Simulation summary

Cd3Se2SnTe2 (No. 99), +1.6% uniaxial deformation along [110] by rev-vdW-DF2 → volume 26.8 Å³/atom
TiCo (Pm-3m) by DFT (r2SCAN) → density of states within about 0.2 eV of the Fermi level 0.619 states/eV per atom, mean Fermi velocity 4.091 10⁵ m/s, spin polarisation near the Fermi level 65.98 %, largest spin moment on one atom 1.378 μB
LiNaO (No. 194) by HSEsol → calculated smallest direct gap 5.061 eV
tetragonal Al3Zr by DFT (r2SCAN) → density of states within about 0.2 eV of the Fermi level 0.251 states/eV per atom
IMgS2Sc (No. 119), under biaxial strain of -0.75% in the (001) plane by DFT (r2SCAN) → energy relative to the unstrained cell 0.580 meV/atom, mean in-plane stress, positive in tension -0.423 GPa
Bi4GeTe7 (No. 164) by rev-vdW-DF2 → volume 33.3 Å³/atom
PbFCl-type OSZr by DFT-PBEsol → hole mass (harmonic mean over directions) 0.454 m_e
HfN3TiZr (No. 156), biaxially strained by +2.25% in the (0001) plane, cell otherwise fixed by r²SCAN+rVV10 → density of states within about 0.2 eV of the Fermi level 0.355 states/eV per atom
C2NbW (No. 123), lattice parameters set to TaNbC2 values by DFT (r2SCAN) → elastic Debye temperature 589.4 K
CdHgO2 (No. 156), lattice parameters set to MgHgO2 values by DFT-PBEsol → mean distance to the nearest neighbour 2.061 Å, mean distance from the Cd site to its 4 nearest neighbours 2.077 Å
NTiW (No. 157) by PET-MAD-S 1.6 (machine-learned potential) → formation energy -0.95 eV/atom
FeSn2 (No. 69), +2% uniaxial deformation along [001] by DFT (r2SCAN) → calculated band gap 0.00 eV
Ge3Si3Sr10 (No. 22), under biaxial strain of +1.5% in the (100) plane by DFT-PBEsol → lattice constant a 11.24 Å, lattice constant b 11.50 Å, lattice constant c 15.91 Å, density 3.807 g/cm³, mean distance to the nearest neighbour 3.092 Å, shortest distance from Sr to its first shell of neighbours 3.224 Å
Si4TiV (No. 22), under biaxial strain of -2.4% in the (100) plane by revPBE → calculated band gap 0.00 eV
BiLa2Sb3 (No. 39) by PET-MAD-S 1.6 (machine-learned potential) → volume 31.5 Å³/atom
AlBaSi (No. 187), under biaxial strain of -1% in the (0001) plane by DFT-PBEsol → lowest optical phonon at the zone centre (negative if imaginary) 112.4 cm⁻¹
C2NbTa (No. 166), pressurized to 6 GPa by DFT (r2SCAN) → volume 11.0 Å³/atom
CaO6Ru2Sr (No. 121) by DFT-PBEsol → net magnetic moment 0.36 μB/atom
B2In2P3Sb (No. 35) by DFT-PBE → formation energy 0.14 eV/atom
CaO3Sn (No. 160) by CHGNet 0.3.0 (machine-learned potential) → volume 13.7 Å³/atom; vs experiment: CaO3Sn (Pm-3m): volume = 10.97 Å³/atom (diffraction)
Ni4ZnO5 (Immm), +3% biaxial strain in the (001) plane, other dimensions held by DFT-PBE (remark: doubtful) → density of states within about 0.2 eV of the Fermi level 0.222 states/eV per atom, spin polarisation near the Fermi level 9.08 %
L10 GaTi, under biaxial strain of +2.4% in the (001) plane by PET-MAD-S 1.6 (machine-learned potential) (remark: without LO-TO splitting) → highest zone-center phonon frequency 266 cm-1
AlBGa2Sb4 (No. 160) by PET-OMat-S (machine-learned potential) → formation energy 0.11 eV/atom
GeN2Zn (No. 14) by PBE+D3(BJ) (remark: doubtful: it includes the strain energy of another functional's geometry) → formation energy -0.15 eV/atom
Te5Tl2 (No. 87) by r²SCAN+D3(BJ) (remark: doubtful: the gap is so narrow that the bands may be crossed or inverted) → calculated smallest direct gap 0.117 eV
MnO3Zr (No. 148) by DFT-PBE → largest spin moment on one atom 4.426 μB
HfO4Zr (No. 109) by DFT-PBE (remark: doubtful: it includes the strain energy of another functional's geometry) → formation energy -3.38 eV/atom
Fe2MnNi3 (No. 10) by MEAM (force field) → lowest optical phonon at the zone centre (negative if imaginary) 59.93 cm⁻¹
Mg2O4Si (No. 227) by DFT (LDA) → mean electron effective mass 0.40 m_e
C2SiTa (No. 156) by DFT-PBEsol → volume 12.1 Å³/atom
C6Si5Ta (No. 156) by DFT (r2SCAN) → formation energy -0.22 eV/atom
CdO3Zn2 (No. 8) by HSE06@PBE → calculated smallest direct gap 1.761 eV